| Compound | Space group | System | Theory | Volume [Å³ per atom] | experiment |
|---|---|---|---|---|---|
| CuFH3Mg | Amm2 | - | PET-MAD-S 1.6 (machine-learned potential) | 9.5 | - |
| LuW6Sn6 | P6/mmm | - | PBEsol | 19.2 | - |
| Hf3SiGe2O12 | P2 | - | PBE | 19.8 | - |
| N3PZr | Amm2 | - | PBEsol | 14.5 | - |
| Mn2AuNiSb2 | P-62m | - | SCAN | 18.5 | - |
| SnS (stannous sulfide) | Pnma | ε_[001] = -2%, uniaxial | PBEsol | 23.2 | unstrained SnS (Pnma): volume = 24.19 Å³/atom (diffraction) |
| Mo2S8TaW | Pmm2 | ε_[001] = -1.6%, uniaxial | GFN1-xTB (tight binding) | 16.9 | - |
| LuOCl (lutetium oxide chloride) | P4/nmm | - | LDA | 15.1 | - |
| LaN4Sc3 | Cmmm | ordered, space group Imma, 42% unlike pairs | PBE | 13.3 | - |
| Ge5Pb3 | Cm | - | PBEsol | 27.3 | - |
| Na2NbO6Ta | P4/mmm | ε_[110] = +3.6%, uniaxial | LDA | 12.2 | - |
| MgZn2O3 | Cm | -1% biaxial strain in the (001) plane | rigid-ion Morse (force field) | 11.7 | - |
| PbV3 | P63/mmc | - | PET-OMat-S (machine-learned potential) | 16.5 | PbV3 (Pm-3n): volume = 15.04 Å³/atom (diffraction) |
| HfNTi | Cmmm | - | PET-OMat-S (machine-learned potential) | 13.9 | - |
| Ga2AlPAs2 | I-4m2 | - | TPSS | 22.3 | - |
| Cd2SSe | P3m1 | +3% (11-20) biaxial strain | Stillinger-Weber (force field) | 27.4 | - |